Cs2CdI4 (P21/m): theory against experiment

Volume. Calculations give 54.24 Å³/atom with GGA-PBE. In the lab it is 48.66 Å³/atom (295 K, diffraction) and 48.51 Å³/atom (diffraction).